| Compound | Space group | Case | Theory | Remark | Result | experimental value |
|---|---|---|---|---|---|---|
| N3Cl (chlorine azide) | Cmc2_1, #36 | - | rVV10 | - | V/N 17 Å3/atom | - |
| BaGa2S2Te2 | Cccm, #66 | - | GGA-PBEsol | - | ΔEf -1.0 eV/atom | - |
| Ag3IrAu2 | P4/mmm | - | PET-OMAD-S (machine-learned potential) | - | Hill-averaged shear modulus GH 45.09 GPa; Young's modulus E in the Hill approximation 123.6 GPa; stiffness matrix element C11 258.2 GPa; stiffness matrix element C12 109.2 GPa; stiffness matrix element C13 130.0 GPa; stiffness matrix element C33 186.0 GPa | - |
| AgAl4Si | P4/mmm | - | r2SCAN+rVV10 | - | ΔEf 0.1 eV/atom | - |
| BiTaO4 | I41/a | - | GGA-PBEsol | - | V/N 13 Å3/atom | BiTaO4 (Pnna): volume = 13.72 Å³/atom (diffraction) |
| BN (boron nitride) | F-43m, #216 | +3% shear strain between [110] and [001] | GGA-PBEsol | without LO-TO splitting | ω_max(Γ) 1087 cm-1 | unstrained BN (zinc blende (cubic), F-43m): highest zone-centre phonon = 1056 cm⁻¹ (Raman scattering) |
| ScAgSe2 | R3m, #160 | +3% uniaxial strain along [0001], other dimensions held | r²SCAN | - | theoretical Eg 1.2 eV | - |
| Co7Al | Fm-3m | +1.5% uniaxial strain along [001], other dimensions held | GGA-PBEsol | - | electronic DOS in a window of about ±0.2 eV centered on the Fermi energy 1.329 states/eV per atom; spin polarization near the Fermi level -64.74 %; maximum local spin moment 1.527 μB; strain energy 2.070 meV per atom; σ (uniaxial, tension positive) 3.940 GPa | - |
| CaMgVI6 | P312, #149 | +2% biaxial strain in the (0001) plane | TM | - | theoretical Eg 1.9 eV | - |
| Al3PAs2 | P3m1, #156 | on the lattice of Al3PSb2 | GW (G₀W₀@r2SCAN) | - | theoretical Eg 1.9 eV | - |
| MgCN2 (magnesium carbodiimide) | R-3m, #166 | - | PET-OMat-S (machine-learned potential) | - | V/N 11 Å3/atom | - |
| Ca2RhGaN | P4/mmm, #123 | - | r2SCAN+SOC | - | ΔEf -0.6 eV/atom | - |
| In3AlN3Sb | Pmm2, #25 | - | optB88-vdW | - | electronic DOS in a window of about ±0.2 eV centered on the Fermi energy 0.141 states/eV per atom | - |
| RuRhPtAl3 | Amm2 | +1.5% biaxial strain in the (001) plane | GGA-PBEsol | - | V/N 14 Å3/atom | - |
| ZrTi5C6 | P-3m1, #164 | - | GFN1-xTB (tight binding) | - | V/N 10 Å3/atom | - |
| MgSc2Ga | P4/mmm, #123 | - | HSE | - | theoretical Eg 0.0 eV | - |
| VRu2Si | Fm-3m | at 5 GPa | GGA-PBEsol | not the ground state | electronic DOS in a window of about ±0.2 eV centered on the Fermi energy 0.828 states/eV per atom; average Fermi velocity 2.081 10⁵ m/s; spin polarization near the Fermi level 66.76 %; maximum local spin moment 0.740 μB | - |
| CuAl2-type AgIn2 | - | - | PET-MAD-S 1.6 (machine-learned potential) | without LO-TO splitting | ω_max(Γ) 169 cm-1 | - |
| Al4N3P | Pmm2 | - | GGA-PBEsol | - | K0 153 GPa | - |
| open-framework Si (Si24) | Cmcm | -1.6% uniaxial strain along [010] | GGA-PBEsol | - | theoretical direct band gap 0.424 eV | unstrained Si (Cmcm): smallest direct gap = 1.51 eV (single crystal, optical absorption) |
| La2AuCuGe2 | P-6m2, #187 | - | GGA-PBEsol | - | K0 88 GPa | - |
| Zr2Zn | I4/mmm, #139 | - | optB88-vdW | - | theoretical Eg 0.0 eV | - |
| NaLi2BiBr6 | R-3, #148 | +0.75% biaxial strain in the (0001) plane | GGA-PBEsol | - | strain energy 0.379 meV per atom; mean in-plane normal stress in the tension-positive convention 0.278 GPa | - |
| Hf2AlSiGe | Imm2, #44 | - | r2SCAN+SOC | - | V/N 17 Å3/atom | - |